DFT results

1. HfSSe (P2_1/m, No. 11), two-dimensional structure, 2-layer-thick film: HSEsol computed Eg^dir 1.367 eV
2. InGaSeTe (Cm, No. 8), two-dimensional structure, 1 ML: HSE06@PBE computed Eg^dir 1.964 eV
3. wurtzite HgSe(10-10) slab, d_slab = 15.1 Å: HSE computed Eg^dir 0.767 eV; vs expt.: bulk HgSe (F-43m): band gap = 0.0 eV (zero-gap material)
4. WMoTe4 (Pmma), sheet, 2 layers: rSCAN computed Eg^dir 1.102 eV
5. hexagonal GaTe (P63/mmc), sheet, 3 layers: r²SCAN+D3(BJ) computed Eg^dir 1.600 eV; vs expt.: GaTe (P63/mmc): smallest direct gap = 1.45 eV (film, optical transmission)
6. HfSiC2 (R3m, No. 160): PBE0@PBE computed Eg^dir 2.796 eV
7. Al3PAs2 (I-4m2): LDA computed Eg^dir 1.696 eV
8. Li4NH(001) slab (I4_1/a, No. 88), d_slab = 4.9 Å: PBE+D4 computed Eg^dir 1.266 eV
9. InSbSeTe2 (R3m, No. 160): PBE+D3(BJ) (remark: doubtful: the gap is so narrow that the bands may be crossed or inverted) computed Eg^dir 0.856 eV
10. 6R-PbI2 (R-3m, No. 166): PBE+D3(BJ) computed Eg^dir 2.218 eV; vs expt.: PbI2 (P-3m1): band gap = 2.55 eV (a direct gap, at about 4 K, from the exciton series)
11. 3C-SiC(110) slab (F-43m, No. 216), H-terminated 4.6 Å slab: HSE06@PBE computed Eg^dir 3.870 eV; vs expt.: bulk SiC (3C, F-43m): smallest direct gap = 5.8 eV (X5v-X1c critical point transition, assigned with band calculation, reflectivity)
12. Hf2ZrS4Te2 (C2/m, No. 12), two-dimensional structure, 2-layer-thick film: revPBE computed Eg^dir 0.976 eV
13. rutile TiO2 (P42/mnm), (100) surface, 11.5 Å film: HSEsol computed Eg^dir 3.542 eV; vs expt.: bulk TiO2 (rutile, P42/mnm): smallest direct gap = 3.2 eV
14. CdZnTe2 (P3m1), (11-20) surface, 9.0 Å film: GGA-PBE computed Eg^dir 1.709 eV
15. ZnSnAsP (Cc), (010) surface, 4.1 Å film: r²SCAN computed Eg^dir 1.563 eV
16. Cu2InAlO4 (P-3m1, No. 164): HSE computed Eg^dir 3.393 eV
17. stishovite (SiO2) (P4_2/mnm, No. 136), (100) slab, d_slab = 14.8 Å: r²SCAN computed Eg^dir 5.344 eV; vs expt.: bulk SiO2 (P42/mnm): optical gap = 8.75 eV (single crystal, 290 K, optical absorption threshold)
18. AlGa5As6 (Cm, No. 8): HSE06@PBE computed Eg^dir 1.057 eV
19. wurtzite Si0.5Ge0.5 (P6_3mc, No. 186): PBE0@PBE computed Eg^dir 1.588 eV
20. B3 AlSb(110) slab, d_slab = 8.7 Å: HSE06@PBE computed Eg^dir 1.808 eV; vs expt.: bulk AlSb (F-43m): smallest direct gap = 2.22 eV
21. FeC2N2Te2 (C2/m, No. 12), two-dimensional structure, 1 ML: HSE computed Eg^dir 2.987 eV
22. Cd2Hg3SeTe4 (Imm2), (100) surface, 6.8 Å film: GGA-PBEsol computed Eg^dir 0.974 eV
23. SnSb2Te4 (R-3m), sheet, 2 layers: HSEsol computed Eg^dir 0.517 eV
24. beta-PbO (Pbcm), sheet, 2 layers: PBE+rVV10L computed Eg^dir 2.543 eV; vs expt.: bulk PbO (P4/nmm): smallest direct gap = 2.84 eV (300 K, optical absorption)